DFT results

We ran r2SCAN+D3(BJ) on ZrSn3S8 [P2/m] and found that its formation energy per atom is -0.87 eV per atom. We ran r²SCAN on cubic S3Sn4Te [Pm-3m, No. 221] and found that its formation energy per atom is -0.28 eV per atom. We ran PET-MAD-S 1.6 (machine-learned potential) on Si4SSe7 [C2] and found that its formation energy per atom is -0.54 eV per atom. When RbNaBeF4 [P63] is calculated with GGA-PBEsol, the formation energy per atom is -3.02 eV per atom. When monoclinic Al2As2Ga4P3Sb [Cm, No. 8] is calculated with GGA-PBE, the formation energy per atom is -0.37 eV per atom. We ran RPBE on B11 AgTi [P4/nmm, No. 129] (remark: doubtful: it includes the strain energy of another functional's geometry) and found that its formation energy per atom is -0.01 eV per atom. As measured, AgTi (P4/nmm) has a formation enthalpy of -3.199 kJ/mol, or -0.01658 eV/atom (powder, direct synthesis calorimetry). When Y3Ag3PbSi2 [P-6] is calculated with PET-MAD-S 1.6 (machine-learned potential), the formation energy per atom is -0.58 eV per atom. When cubic Ag3F4Na [Pm-3m, No. 221] is calculated with PBE+D3(BJ) (remark: doubtful: it includes the strain energy of another functional's geometry), the formation energy per atom is -1.34 eV per atom. We ran PET-OMAD-S (machine-learned potential) on monoclinic HgS2Se2Zn3 [Cm, No. 8] and found that its formation energy per atom is -0.59 eV per atom. When hexagonal GeLa2Ru6Si3 [P-6m2, No. 187] is calculated with GGA-PBEsol, the formation energy per atom is -0.58 eV per atom. When hexagonal SZn is calculated with PET-OMAD-S (machine-learned potential), the formation energy per atom is -0.83 eV per atom. Experiment gives SZn (F-43m) a formation enthalpy of -206.1 kJ/mol, or -1.068 eV/atom. We ran PET-OMat-S (machine-learned potential) on Cs2SnI6 [Fm-3m] and found that its formation energy per atom is -1.06 eV per atom. When tetragonal Al2GaN4Sc [P4mm, No. 99] is calculated with DFT-LDA (remark: doubtful: it includes the strain energy of another functional's geometry), the formation energy per atom is -1.42 eV per atom. When tetragonal CuSe2Tl [I-42d, No. 122] is calculated with r²SCAN, the formation energy per atom is -0.30 eV per atom. Experiment gives it a formation enthalpy of -97.22 kJ/mol (298 K, EMF with liquid electrolyte). When tetragonal In4PbTe3 [I4/mcm, No. 140] is calculated with TPSS (remark: doubtful: it includes the strain energy of another functional's geometry), the formation energy per atom is -0.25 eV per atom. We ran PBE+D3(BJ) on an ultrathin sheet of rhombohedral Bi2Te3 [R-3m, No. 166] (number of layers: 1) and found that its formation energy per atom is -0.14 eV per atom. When orthorhombic PdPtSi2Ti2 [Pmn2_1, No. 31] is calculated with optB86b-vdW (remark: doubtful: it includes the strain energy of another functional's geometry), the formation energy per atom is -0.93 eV per atom. When orthorhombic Si2Sn [Imma, No. 74] is calculated with GGA-PBE, the formation energy per atom is 0.13 eV per atom. We ran PET-OMat-S (machine-learned potential) on monoclinic Ni5Pt3Si8 [Pm, No. 6] and found that its formation energy per atom is -0.54 eV per atom. When rhombohedral GaSbTe3 [R3m, No. 160] is calculated with DFT-LDA, the formation energy per atom is -0.14 eV per atom. We ran GGA-PBEsol on YInAl10N12 [P-1] (remark: doubtful: it includes the strain energy of another functional's geometry) and found that its formation energy per atom is -1.33 eV per atom. When TaNiAl2 [I-4m2] is calculated with PW91 (remark: doubtful: it includes the strain energy of another functional's geometry), the formation energy per atom is -0.23 eV per atom. We ran RPBE+D3 on wurtzite CdTe [P6_3mc, No. 186] (remark: doubtful: it includes the strain energy of another functional's geometry) and found that its formation energy per atom is -0.37 eV per atom. In experiments on CdTe (F-43m), the formation enthalpy is -102 kJ/mol, or -0.529 eV/atom (298 K). We ran vdW-DF-C09 on monoclinic Al2GaInO6 [Cm, No. 8] and found that its formation energy per atom is -2.49 eV per atom.